Simulation summary

MnBN2 [P-6m2] by DFT (LDA) => density of states at the Fermi energy 0.158 states/eV per atom, average Fermi velocity 0.824 10⁵ m/s
GeSi2 [#156], on the lattice of SnSi2 by DFT (r2SCAN) => avg. NN distance rNN 2.508 Å, mean distance d_avg of the 4 nearest atoms from the Ge site 2.532 Å
SrFeTaO5 [#15] by DFT (r2SCAN) => maximum atom-resolved spin moment 4.010 Bohr magnetons
Li4Fe4As3Bi [#99], no spin by LAK => electronic density of states near the Fermi level (within about 0.4 eV) 0.575 states/eV per atom
Pb2AsNbO6 [Pmm2] by WC (remark: doubtful: it includes the strain energy of another functional's geometry) => E_f -1.76 eV/atom
FeMnNi [#42], +1% uniaxial strain along [100] by DFT-PBE => electronic density of states near the Fermi level (within about 0.4 eV) 1.326 states/eV per atom, maximum atom-resolved spin moment 2.039 Bohr magnetons, strain energy 0.570 meV/atom, uniaxial stress σ (positive in tension) 1.550 GPa
hcp copper by DFT (r2SCAN) => lowest zone-center optical phonon frequency (negative if imaginary) 111.2 1/cm
zinc-blende CdS [F-43m], at 1 GPa by DFT-PBE => effective mass of electrons 0.12 m₀ [observed: CdS (P63mc) at ambient pressure: electron mass = 0.2 m_e (300 K)]
lead zirconate titanate 50/50 (Pb2ZrTiO6) [#25] by MACE-MPA-0 (machine-learned potential) => average volume per atom 14.7 Å3/atom
ZnTe [F-43m] by DFT-PBE => average volume per atom 29.3 Å3/atom [observed: volume = 28.22 Å³/atom (diffraction)]
CdAgCu [#74], -1% biaxial strain in the (010) plane by AM05 => electronic density of states near the Fermi level (within about 0.2 eV) 0.332 states/eV per atom
CoPt2Ni9 [#65] by PET-OMat-S (machine-learned potential) => G_VRH 89.52 GPa, Young's modulus (Voigt–Reuss–Hill average) 234.1 GPa
W4BTe [#119] by PET-MAD-S 1.6 (machine-learned potential) => lowest zone-center optical phonon frequency (negative if imaginary) -75.37 1/cm
ZrGeN2 [R-3m] by DFT-PBE => lowest zone-center optical phonon frequency (negative if imaginary) -156.0 1/cm
AlB3N4 [#160], at 1 GPa by rVV10 => average volume per atom 9.6 Å3/atom
La3V3Tl2C2 [#115] by PET-OMat-S (machine-learned potential) (remark: without LO-TO splitting) => highest-frequency Γ mode without LO–TO splitting 583 1/cm